DFT results

Q: What does r²SCAN+rVV10 give for Ruddlesden–Popper KLaTiO4?
A: The atomic volume is 14.0 A^3/atom.
As measured, it has a volume of 14.20 Å³/atom (298 K, diffraction).

Q: What does G0W0 with spin-orbit coupling give for La3ScO6 (R-3)?
A: The calculated band gap E_g is 6.50 eV.

Q: What does r²SCAN+rVV10 give for Ag2BeSiTe4 (I-42m)?
A: The D_calc is 5.70 g/cc, the energy above the lowest-energy combination of other phases is 66 meV/atom and the cohesive energy is 3.24 eV/atom.

Q: What does r²SCAN give for antiperovskite Ca3SnO (Pm-3m) (remark: with most of the surface rearranged)?
A: The degree of elongation of the equilibrium particle shape is 1, the flatness of the equilibrium crystal shape is 1, the Wulff area ratio A_{hkl}/A_total for the dominant form is 51 %, the average surface energy γ_avg of the Wulff particle is 0.98 J/m^2, the formation energy of a 5-nanometer particle is -1.638 eV/atom and the sphericity (Wulff construction) is 0.96.

Q: What does r²SCAN give for a neutral B vacancy in BaBS3 (P1) (B-rich)?
A: The E_form is 2.40 eV.

Task: estimate the r²SCAN result for As2O5 (C2/c) (spin polarisation off).
Answer: E_form -1.13 eV/atom
Experimentally, As2O5 (P212121) has a formation enthalpy of -924.9 kJ/mol.

Task: estimate the r²SCAN+rVV10 result for the Ag interstitial (Ag_i) in ordered Hg0.75Zn0.25Se (I-42m).
Answer: binding energy E_b of one inserted Ag atom -1.22 eV, ΔV on adding one Ag atom 18.1 Å^3 and net spin moment change of the simulation cell after inserting one silver atom 0.00 μB

Q: What does band alignment in G0W0 (on r²SCAN's bands) give for the (001) surface of Bi2O2Se (I4/mmm) (remark: about 0.8 eV less on a face of like energy)?
A: The lower of the electron and hole barriers from CdTe (G0W0) is -0.50 eV.